{"formula": "Pt3Ag5", "sg": "Pm", "xc": "EAM (force field)", "incompressibility [GPa]": 135}
{"formula": "NbWS3Te", "sg": "P3m1", "xc": "rev-vdW-DF2", "density of states N(E) averaged over approximately EF ± 0.2 eV [states/eV per atom]": 0.483}
{"formula": "orthorhombic lanthanum nickel boride LaNi3B", "sg": "Imma", "xc": "PBE", "mean atomic volume [Å³/atom]": 14.5}
{"formula": "tetragonal Nb-V-Pt compound Nb6V4Pt5", "sg": "P42/mnm", "xc": "PBE", "ΔHf [eV/atom]": -0.44}
{"formula": "cotunnite-type CaF2", "measured": "CaF2 (Fm-3m): formation enthalpy -1228 kJ/mol (298 K)", "xc": "PW91", "ΔHf [eV/atom]": -3.90}
{"formula": "alpha-quartz O2Si", "case": "+3% biaxial strain in the (0001) plane", "measured": "unstrained O2Si (quartz, P3121): band gap 9.0 eV (approximate)", "xc": "PBE", "theoretical bandgap energy [eV]": 5.48}
{"formula": "rhombohedral ordered AlP0.75Sb0.25", "sg": "R3m", "case": "+2% uniaxial strain along [0001]", "xc": "PBE", "length of lattice vector a [Å]": 3.997, "c-axis length [Å]": 40.30, "volumetric mass density [g cm⁻³]": 2.881, "⟨dNN⟩ [Å]": 2.436, "minimum first-shell coordination distance d_min of Al [Å]": 2.405, "distance from Al to its farthest first-shell neighbor [Å]": 2.707}
{"formula": "tetragonal strontium lead zirconium oxide SrPbZr2O6", "sg": "I-42m", "case": "+3% uniaxial strain along [100], other dimensions held", "xc": "PBE0@PBE", "theoretical bandgap energy [eV]": 5.37}
{"formula": "trigonal magnesium cobalt oxide MgCoO2", "sg": "P3m1", "xc": "PET-OMat-S (machine-learned potential)", "remark": "not the ground state", "Voigt–Reuss–Hill shear modulus [GPa]": 35.44, "Hill-averaged Young's modulus [GPa]": 96.73, "C11 [GPa]": 176.9, "C12 [GPa]": 106.8, "C13 [GPa]": 92.38, "C33 [GPa]": 144.6}
{"formula": "orthorhombic aluminum tantalum oxide AlTaO4", "sg": "Pbcn", "case": "-2% uniaxial strain along [010]", "xc": "HSE06@PBE", "theoretical lowest direct band-gap energy E_dir [eV]": 5.447}
{"formula": "Cs2Ag3CrO4", "sg": "Ibam", "xc": "PBE+U", "ΔHf [eV/atom]": -1.02}
{"formula": "tetragonal magnesium lanthanum aluminum oxide MgLaAlO4", "sg": "I4mm", "xc": "r2SCAN", "ΔHf [eV/atom]": -2.74}
{"formula": "hexagonal Ag2Ba2PSb", "sg": "P-6m2", "case": "on the lattice of Ba2Ag2PAs", "xc": "SevenNet-0 (machine-learned potential)", "incompressibility [GPa]": 65}
{"formula": "Mn3Ru3Ge2", "sg": "Amm2", "case": "on the lattice of Mn3Co3Ge2", "xc": "PBE", "⟨dNN⟩ [Å]": 2.483, "mean distance d_avg of the 12 nearest atoms from the Ru site [Å]": 2.559}
{"formula": "hcp Ni", "case": "started as hcp", "measured": "Ni (Fm-3m): volume 10.94 Å³/atom (diffraction)", "xc": "EAM (force field)", "mean atomic volume [Å³/atom]": 10.7}
{"formula": "NbTiAl10", "sg": "R-3", "xc": "PET-OMAD-S (machine-learned potential)", "mean atomic volume [Å³/atom]": 15.9}
{"formula": "hexagonal As2CCa3Ti", "sg": "P-6m2", "xc": "MACE-MPA-0 (machine-learned potential)", "mean atomic volume [Å³/atom]": 22.9}
{"formula": "hexagonal lithium sodium copper selenide LiNa2CuSe2", "sg": "P-6m2", "case": "-1% biaxial strain in the (0001) plane", "xc": "r2SCAN", "theoretical lowest direct band-gap energy E_dir [eV]": 0.778}
{"formula": "TaWN2", "sg": "P-6m2", "xc": "rev-vdW-DF2", "density of states N(E) averaged over approximately EF ± 0.2 eV [states/eV per atom]": 0.411, "⟨vF⟩ [10⁵ m/s]": 5.636}
{"formula": "tetragonal ordered Si0.75Sn0.25", "sg": "P-4m2", "xc": "HSE06+SOC", "theoretical lowest direct band-gap energy E_dir [eV]": 0.977}
{"formula": "monoclinic ordered Sc0.6Ga0.4N", "sg": "C2/m", "xc": "WC", "direction-averaged hole mass mh (harmonic mean) [m_0]": 0.459}
{"formula": "Mo6PbSe4S4", "sg": "P-1", "case": "+0.5% biaxial strain in the (001) plane", "xc": "GFN1-xTB (tight binding)", "mean atomic volume [Å³/atom]": 21.1}
{"formula": "ScYGaN3", "sg": "Cm", "xc": "r2SCAN", "electron effective mass m* [m_0]": 0.33}
{"formula": "cubic K2NbO6Sb", "sg": "Fm-3m", "xc": "SevenNet-l3i5 (machine-learned potential)", "ΔHf [eV/atom]": -2.00}